| crystal | space group | case | theory | remark | result | experiment |
|---|---|---|---|---|---|---|
| monoclinic Co2SbAsS2 | P21, monoclinic | +3% axial strain in the [001] direction | PBEsol | - | lowest q = 0 optical phonon frequency ν_opt (minus sign if imaginary) 120.9 cm⁻¹ | - |
| NiAs-type MgSe | - | (0001) biaxial strain, ε = +3% | HSE06 | - | theoretical lowest direct bandgap 2.844 eV | unstrained MgSe (zinc blende, F-43m): band gap 4.05 eV (300 K) |
| rhombohedral Cr2MoRu | R-3m, rhombohedral | - | PBEsol+DMFT | - | maximum long-time d-shell magnetic moment in the paramagnetic phase 0.568 Bohr magnetons; max. instantaneous d moment 2.057 Bohr magnetons; mass enhancement m*/m 1.416 | - |
| Ga3Al2P3N2 | R3m | - | r2SCAN | - | formation energy per atom -0.46 eV atom⁻¹ | - |
| tetragonal Rb2NaAsBr2Cl4 | I4/mmm, tetragonal | - | r2SCAN+rVV10 | doubtful | orientationally averaged effective hole mass (harmonic average) 2.303 m₀ | - |
| orthorhombic Pt | Cmcm, orthorhombic | - | PBEsol | - | lowest q = 0 optical phonon frequency ν_opt (minus sign if imaginary) -46.99 cm⁻¹ | - |
| orthorhombic LaCuAl | Imm2, orthorhombic | - | PBEsol | - | dimensionless electron–phonon coupling λ_el-ph 0.508; conduction-electron mean free path at 300 K 3.320 nm | - |
| monoclinic Ca2Tl3Al | Cm, monoclinic | - | AM05 | - | average DOS within approximately ±0.2 eV of the Fermi level 0.459 states/eV per atom | - |
| Hf2Pb | Cmcm | - | PBEsol | - | lowest q = 0 optical phonon frequency ν_opt (minus sign if imaginary) 66.49 cm⁻¹ | - |
| orthorhombic VCrPt4 | Pmmm, orthorhombic | - | HSE06 | doubtful: the cells may be in different spin or electronic states, so their differences needn't come from the stated change | maximum local spin moment 3.421 Bohr magnetons | - |
| orthorhombic La2Pd3 | Immm, orthorhombic | - | MACE-MPA-0 (machine-learned potential) | without LO-TO splitting | highest Γ-point phonon frequency 165 cm⁻¹ | - |
| zinc-blende SrO | - | - | HISS | without LO-TO splitting | highest Γ-point phonon frequency 331 cm⁻¹ | SrO (Fm-3m): highest zone-centre phonon 227 cm⁻¹ (infrared dielectric response) |